When Ge2SeS (space group P2_1/m) is calculated with vdW-DF3-opt2, the magnetization M is 0.00 μB/atom. We ran DD-r2SCANH on BePO3F (space group P1) and found that its minimum direct energy gap less the fundamental gap with the dielectric-dependent hybrid DD-r²SCANH is 0.04 eV. We ran r2SCAN+U on BeMnSiO4 (space group Cc) and found that its theoretical direct band gap is 4.06 eV. When NiAc2O4 (space group I4/mmm) is calculated with r2SCAN+U, the E_form is -3.01 eV/atom. When VFe2Co (space group Fm-3m) is calculated with GGA-PBE, the cell volume per atom is 11.7 Å3/atom. We ran GGA-PBE on LiBaPrTe3 (space group Cmcm) and found that its E_form is -1.50 eV/atom. When InGeTe3 (space group R-3) is calculated with r2SCAN+rVV10, the density is 5.95 g/cm3, the energy above the convex hull of competing phases is -28 meV atom⁻¹ and the cohesive energy is 3.11 eV/atom. When CaAg2 (space group P6/mmm) is calculated with r²SCAN, the rigidity modulus is 18 GPa and the Young's modulus is 47 GPa. We ran r²SCAN on CuZnGa4S8 (space group P1) and found that its theoretical E_g is 0.06 eV. When Al2ReO3(CN)3 (space group R3) is calculated with r²SCAN, the cell volume per atom is 11.9 Å3/atom. When K2SiF6 (space group P-3m1) is calculated with HSE, the theoretical E_g is 9.67 eV. Experiment gives K2SiF6 (Fm-3m) an optical gap of 9.6 eV (powder, 7.3 K, exciton peak in synchrotron VUV luminescence excitation spectrum). When ZrTiN2I2 (space group Pmm2) is calculated with r2SCAN+rVV10, the cell volume per atom is 22.5 Å3/atom. When TiV2P2S (space group P63/mmc) (double counting: fixed, kelvin: 600) is calculated with PBEsol+DMFT at 600 K with a fixed double counting, paramagnetic, the E_g (DMFT, paramagnetic) is 0.0 eV, the largest persistent on-site moment along one axis in the paramagnetic DMFT solution is 1.8 Bohr magnetons and the maximum instantaneous local moment along a single axis (DMFT) is 2.43 Bohr magnetons. We ran GGA-PBE on BaAc2Si2O8 (space group R-3m) and found that its cell volume per atom is 14.3 Å3/atom. We ran r2SCAN+rVV10 on monoclinic MnSb2S4 (space group C2/m) and found that its cell volume per atom is 25.2 Å3/atom. Experiment gives MnSb2S4 (Pnma) a volume of 22.45 Å³/atom (diffraction). When TaI2Cl2 (space group Immm) is calculated with evGW0, the theoretical E_g is 2.49 eV.